Calculated properties

Ga2InN3 (P-3m1), -1% uniaxial strain along [11-20] by GGA-PBE -> mean ε_trans 0.285 %
AsGaIn2Sb2 (P3m1) by HSE06 -> theoretical bandgap energy 0.00 eV
Cd3ZnS4 (P-43m), +1% biaxial strain in the (001) plane, other dimensions held by PET-OMat-S (machine-learned potential) -> frequency of the lowest Γ-point optical mode (negative values denote imaginary frequencies) 57.80 cm^-1
silicon by GGA-PBE -> bulk modulus 89 GPa; vs experiment: bulk modulus 99 GPa (experimental reference value)
Mg2O6SiSn (R3) by GGA-PBE -> calculated density 4.702 g/cm^3, ⟨dNN⟩ 1.898 Å, a 5.086 Å, unit cell dimension c 13.78 Å, average distance from the Sn site to its 6 nearest neighbors 2.090 Å
Pt2S6Sn (P-31m), biaxial ε∥ = -2%, (0001) plane by PBE+D3(BJ) -> frequency of the lowest Γ-point optical mode (negative values denote imaginary frequencies) 79.21 cm^-1
In4SbBi3 (P4mm) by PBE+D3(BJ) -> theoretical bandgap energy 0.00 eV
AlCsSeTe (Fmmm), ε_[010] = +1.5%, uniaxial by GGA-PBE -> electron effective mass m* 0.46 m_0
C3Si2W (P3m1) by GGA-PBEsol -> volume 11.1 Å3/atom
NaPb (R-3m) by PET-MAD-S 1.6 (machine-learned potential) -> ΔEf -0.18 eV/atom; vs experiment: NaPb (I41/acd): formation enthalpy -0.239 eV/atom (298 K)
L12 FeNi3 (Pm-3m) by SevenNet-0 (machine-learned potential) -> volume 11.0 Å3/atom; vs experiment: volume 11.14 Å³/atom (diffraction)
LiBiF4 (R-3m) by PBE+D3 (remark: without LO-TO splitting) -> highest Γ-point phonon frequency 441 cm^-1